First-principles data

- FeMnNi<sub>2</sub> (Pmmm, #47), +2% biaxial strain in the (100) plane: PET-OMat-S (machine-learned potential) cell volume per atom 12 Å3/atom
- WMoS2Te2 (P-6m2), +3% biaxial strain in the (0001) plane: PET-OMat-S+D3(BJ) (machine-learned potential) cell volume per atom 21 Å3/atom
- NbRu2Al (Fm-3m): PBEsol cell volume per atom 14 Å3/atom; vs experiment: volume 14.43 Å³/atom (diffraction)
- Ta6WC7 (C2/m): MACE-MPA-0 (machine-learned potential) cell volume per atom 11 Å3/atom
- AsBiO<sub>6</sub>Ru<sub>2</sub> (R3, #146): MACE-MPA-0 (machine-learned potential) cell volume per atom 13 Å3/atom
- GaIn<sub>3</sub>Te<sub>4</sub> (I422, #97): LDA cell volume per atom 28 Å3/atom
- 51R-SiC (R3m): non-SCC DFTB (tight binding) cell volume per atom 11 Å3/atom; vs experiment: volume 10.34 Å³/atom (51-layer polytype, diffraction)
- CoRh (P-3m1, #164), -1% uniaxial strain along [11-20]: SevenNet-0 (machine-learned potential) cell volume per atom 13 Å3/atom
- CoRuSi<sub>2</sub>V<sub>2</sub> (R-3m, #166): PBEsol cell volume per atom 14 Å3/atom
- AuCu3-type ScIn3 (Pm-3m): LDA cell volume per atom 21 Å3/atom; vs experiment: volume 22.18 Å³/atom (diffraction)
- Pb2FeNbO6 (P4/mmm), -1.2% biaxial strain in the (001) plane: CHGNet 0.3.0 (machine-learned potential) (remark: not the ground state) cell volume per atom 13 Å3/atom
- O<sub>4</sub>TiV (I-4m2, #119), +2.4% biaxial strain in the (110) plane: PET-OMat-S (machine-learned potential) cell volume per atom 12 Å3/atom
- SrTiO<sub>3</sub> (strontium titanate) (P6<sub>3</sub>/mmc, #194), +1.2% biaxial strain in the (0001) plane: r2SCAN+D3(BJ) cell volume per atom 12 Å3/atom; vs experiment: unstrained SrTiO3 (Pm-3m): volume 11.91 Å³/atom (diffraction)
- alpha-platinum dioxide (P-3m1, #164), +2.4% biaxial strain in the (0001) plane: PET-MAD-S 1.6+D3(BJ) (machine-learned potential) cell volume per atom 12 Å3/atom
- AlAs<sub>2</sub>Li<sub>3</sub>Mo<sub>2</sub>O<sub>14</sub> (P-1, #2), -2.4% uniaxial strain along [001]: SevenNet-0+D3(BJ) (machine-learned potential) cell volume per atom 11 Å3/atom; vs experiment: unstrained AlAs2Li3Mo2O14 (P-1): volume 11.31 Å³/atom (298 K, diffraction)
- C<sub>2</sub>MoSi (P3m1, #156), +2% biaxial strain in the (10-10) plane: PBEsol cell volume per atom 12 Å3/atom
- GaInSb<sub>2</sub> (P3m1, #156): LDA cell volume per atom 31 Å3/atom
- NiZn (P-6m2, #187): LDA cell volume per atom 11 Å3/atom; vs experiment: NiZn (Pm-3m): volume 12.30 Å³/atom (diffraction)
- O<sub>5</sub>PbRb<sub>6</sub> (I4mm, #107): WC cell volume per atom 21 Å3/atom
- Mg<sub>2</sub>STe (P3m1, #156): PW91 cell volume per atom 28 Å3/atom
- Cu3Sn (Pm-3m): PBE cell volume per atom 15 Å3/atom; vs experiment: Cu3Sn (Cmcm): volume 14.29 Å³/atom (293 K, diffraction)
- AuAgTe4 (P2/c): r2SCAN cell volume per atom 29 Å3/atom; vs experiment: volume 27.76 Å³/atom (diffraction)
- Y3C2Br (P-3m1), +0.75% biaxial strain in the (0001) plane: PBEsol cell volume per atom 19 Å3/atom
- GeLi<sub>8</sub>O<sub>6</sub> (P6<sub>3</sub>cm, #185): LDA cell volume per atom 9 Å3/atom; vs experiment: volume 9.37 Å³/atom (diffraction)
- cassiterite (tin dioxide), -1.5% uniaxial strain along [001]: SevenNet-0 (machine-learned potential) cell volume per atom 13 Å3/atom; vs experiment: unstrained SnO2 (P42/mnm): volume 11.91 Å³/atom (diffraction)
- O<sub>6</sub>SnSr<sub>2</sub>Ti (P4/mmm, #123): PET-OMAD-S+D3(BJ) (machine-learned potential) cell volume per atom 12 Å3/atom
- AlAsInP (P3m1, #156): PBEsol cell volume per atom 24 Å3/atom
- KLaO<sub>6</sub>Zr<sub>2</sub> (I-42m, #121): PBE cell volume per atom 14 Å3/atom
- CuCrO<sub>2</sub> (cuprous chromite) (R-3m, #166): r2SCAN (remark: not the ground state) cell volume per atom 11 Å3/atom; vs experiment: volume 10.91 Å³/atom (diffraction)
- TaNbO5 (Pmm2), -3% uniaxial strain along [001]: PBE cell volume per atom 14 Å3/atom
- P<sub>4</sub>TlY<sub>3</sub>Zn (P-43m, #215), at 1 GPa: BLYP cell volume per atom 31 Å3/atom
- As<sub>2</sub>GaY (P3m1, #156), at 4 GPa: PET-MAD-S 1.6 (machine-learned potential) cell volume per atom 27 Å3/atom